Calculated properties

DFT-LDA run on Al3AsSb2 (space group I-4m2) finished: calculated min. direct gap = 0.837 eV
GGA-PBEsol run on GaAlS3 (space group R-3) finished: formation energy per atom = -0.85 eV/atom
GGA-PBEsol run on NiCu (space group P-6m2) finished: mean Fermi velocity ⟨v_F⟩ = 3.442 10⁵ m/s, energy relative to the P4/mmm phase = -22.22 meV atom⁻¹
r2SCAN+D3(BJ) run on H12CuSnN2O6 (space group P-1, #2), under biaxial strain of +1.5% in the (100) plane (remark: doubtful) finished: direction-averaged hole mass m_h (harmonic mean) = 2.927 mₑ
MACE-MPA-0 (machine-learned potential) run on TiNb (space group I41/amd) finished: formation energy per atom = 0.04 eV/atom
rigid-ion Morse (force field) run on Ba6SnSiO10 (space group I-42m) finished: frequency of the lowest Γ-point optical mode (negative values denote imaginary frequencies) = 57.14 cm^-1
PW91 run on VHfN2 (space group P-6m2, #187), +2.4% (0001) biaxial strain, out-of-plane dimension fixed finished: density of states within about 0.2 eV of the Fermi energy = 0.544 states/eV per atom, mean Fermi velocity ⟨v_F⟩ = 3.017 10⁵ m/s
RPBE run on In2O3 (space group P3121), +1% biaxial strain in the (11-20) plane (remark: doubtful) finished: direction-averaged hole mass m_h (harmonic mean) = 2.048 mₑ
GGA-PBEsol run on AlInGaScO6 (space group Cm, #8), +1.6% axial strain in the [010] direction finished: calculated min. direct gap = 2.820 eV
PET-OMAD-S (machine-learned potential) run on Al5Ag3 (space group P4/mmm, #123) finished: formation energy per atom = -0.02 eV/atom
optB88-vdW run on Zr5Al2C3 (space group R-3m), -3% uniaxial strain along [11-20] finished: density of states within about 0.2 eV of the Fermi energy = 0.318 states/eV per atom
PBE0 run on InS (space group Pnnm, #58), under biaxial strain of +3.6% in the (100) plane finished: calculated min. direct gap = 2.658 eV [experiment: unstrained InS (Pnnm): smallest direct gap = 2.45 eV (single crystal, 290 K, electroreflectance)]
PBE+D3(BJ) run on CuS2 (space group Pa-3), started as Pbca finished: formation energy per atom = -0.25 eV/atom
MACE-MPA-0 (machine-learned potential) run on CsCl-type AlNi, in the NiGa lattice (remark: without LO-TO splitting) finished: highest-frequency Γ mode without LO–TO splitting = 252 cm^-1
GGA-PBEsol run on SrLi4Se2I2 (space group P4/mmm, #123), uniaxial [110] strain of +2%, laterally clamped finished: mean nearest-neighbour (NN) spacing = 2.692 Å, minimum first-shell coordination distance d_min of Se = 2.488 Å, d_max from Se to its first coordination shell = 2.488 Å
DFT-LDA run on WC-type NbN (space group P-6m2, #187), -2.4% (10-10) biaxial strain, out-of-plane dimension fixed finished: density of states within about 0.2 eV of the Fermi energy = 0.127 states/eV per atom
PET-OMat-S (machine-learned potential) run on HfWN2 (space group P-6m2), +3% uniaxial strain along [1-100] finished: elastic strain energy = 7.078 meV atom⁻¹, σ_uniaxial (tensile > 0) = 6.944 GPa
optB88-vdW run on ZrSiGe2 (space group P3m1, #156) finished: calculated bandgap = 0.00 eV
GGA-PBE run on Ga2InAs3 (space group P63mc, #186) finished: bulk modulus = 55 GPa
GGA-PBE run on Ni3Y2LuSb3 (space group P3m1, #156), -2% axial strain in the [11-20] direction finished: elastic strain energy = 3.768 meV atom⁻¹, σ_uniaxial (tensile > 0) = -2.823 GPa
PET-OMat-S (machine-learned potential) run on Ni9PtFe2 (space group P4/mmm, #123), -2% axial strain in the [100] direction finished: elastic strain energy = 2.090 meV atom⁻¹, σ_uniaxial (tensile > 0) = -2.869 GPa
DFT-LDA run on 1T-HfS2, under biaxial strain of -1.5% in the (0001) plane finished: volume per atom = 20.1 Å³ per atom
revPBE run on MoSnCu2Se6 (space group R3, #146), in the Cu2SnMoS6 lattice finished: calculated bandgap = 0.00 eV
GGA-PBE run on pyrite-type RuTe2 finished: a-axis length = 6.465 Å, calculated density = 8.759 g/cm³, mean nearest-neighbour (NN) spacing = 2.675 Å, minimum first-shell coordination distance d_min of Ru = 2.675 Å, d_max from Ru to its first coordination shell = 2.675 Å [experiment: a = 6.36 Å (C2 (pyrite type)), density = 9.066 g/cm³ (pyrite)]